Simulation summary

Task: estimate the GW (G0W0 from PBE) result for HgMgSeTe (R3m).
Answer: theoretical bandgap energy 0.88 eV

Task: estimate the r2SCAN+rVV10 result for KLaSn2O6 (P4/mmm) (started as Cm).
Answer: theoretical bandgap energy 2.30 eV

Task: estimate the LAK result for the indium gallium aluminum nitride In2GaAlN4 (I-42m).
Answer: theoretical bandgap energy 1.36 eV

Task: estimate the DFT-PBEsol result for the cesium gold oxide CsAuO (Cmcm).
Answer: theoretical bandgap energy 1.51 eV

Q: What does DFT-PBE give for SrCaTi2O6 (I-42m) (at 4 GPa)?
A: The theoretical bandgap energy is 2.33 eV.

Task: estimate the optB88-vdW result for trigonal Se (P3221) (+2% uniaxial strain along [0001], other dimensions held).
Answer: theoretical bandgap energy 0.41 eV
Experiment gives unstrained Se (hexagonal selenium, P3121) a band gap of 1.8 eV (quoted experimental value).

Task: estimate the DFT-PBE result for the cobalt nickel silicide CoNi3Si4 (Pm) (uniaxial [010] strain of +2%).
Answer: theoretical bandgap energy 0.00 eV

Q: What does PBEsol+SOC give for the tungsten nitride WN (P-6m2) (at the lattice parameters of TaN)?
A: The theoretical bandgap energy is 0.00 eV.

Task: estimate the revPBE result for MgSiO3 (R3c) (uniaxial [1-100] strain of -0.8%).
Answer: theoretical bandgap energy 4.94 eV
When unstrained MgSiO3 (enstatite, Pbca) is measured, the band gap is 8.8 eV (300 K, normal-incidence specular reflectance).

Q: What does DFT-PBE give for the strontium lanthanum indium oxide SrLaInO4 (I4mm)?
A: The theoretical bandgap energy is 2.88 eV.

Task: estimate the DFT-PBEsol result for Sr4As2O (I4/mmm) (uniaxial [110] strain of +3%).
Answer: theoretical bandgap energy 1.01 eV

Task: estimate the HSE06@PBE result for β-SrBr2.
Answer: theoretical bandgap energy 5.36 eV

Q: What does DFT-PBE give for the potassium antimonide K3Sb (P63/mmc) (at p = 2 GPa)?
A: The theoretical bandgap energy is 0.62 eV.
In experiments on K3Sb (hexagonal, Na3As type, P63/mmc), the band gap is 1.1 eV (n-type).

Task: estimate the TPSS result for delafossite CuAlO2 (R-3m).
Answer: theoretical bandgap energy 1.81 eV

Task: estimate the PBE0 result for NaMn7O7F (P3m1) (remark: not the ground state).
Answer: theoretical bandgap energy 0.77 eV

Q: What does HSE06@PBE give for ilmenite NaNbO3 (uniaxial [11-20] strain of -2%)?
A: The theoretical bandgap energy is 5.98 eV.
In experiments on unstrained NaNbO3 (perovskite, Pbcm), the band gap is 3.3 eV.

Q: What does vdW-DF-C09 give for HfGe2SiO8 (C2/m)?
A: The theoretical bandgap energy is 2.23 eV.

Task: estimate the DFT (LDA) result for TaMoAs2Cl2 (Cm) (under uniaxial strain of +2.4% in the [001] direction, other dimensions fixed).
Answer: theoretical bandgap energy 0.00 eV

Q: What does GW (G0W0 from PBE) give for K2TaNbO6 (Amm2)?
A: The theoretical bandgap energy is 2.96 eV.
When KTa0.5Nb0.5O3 (alloy) is measured, the band gap is 3.6 eV.

Q: What does DFT-PBEsol give for Ge5SiN8 (I-4) (biaxial ε∥ = -0.5%, (001) plane)?
A: The theoretical bandgap energy is 2.18 eV.

Task: estimate the DFT-HSE06 result for Ge (P43212) (remark: doubtful: the step to a band edge, which was taken from another method's bands, may not hold here).
Answer: theoretical bandgap energy 0.74 eV

Task: estimate the DFT (LDA) result for Ge2SiC (P-6m2).
Answer: theoretical bandgap energy 0.00 eV

Task: estimate the HSE06@PBE result for YSi2TaO8 (I-4m2).
Answer: theoretical bandgap energy 5.49 eV

Task: estimate the DFT-r2SCAN result for fcc Au (under biaxial strain of -2.25% in the (001) plane, other dimensions fixed).
Answer: theoretical bandgap energy 0.00 eV
When unstrained Au (Fm-3m) is measured, the band gap is 0 eV (a metal, no gap).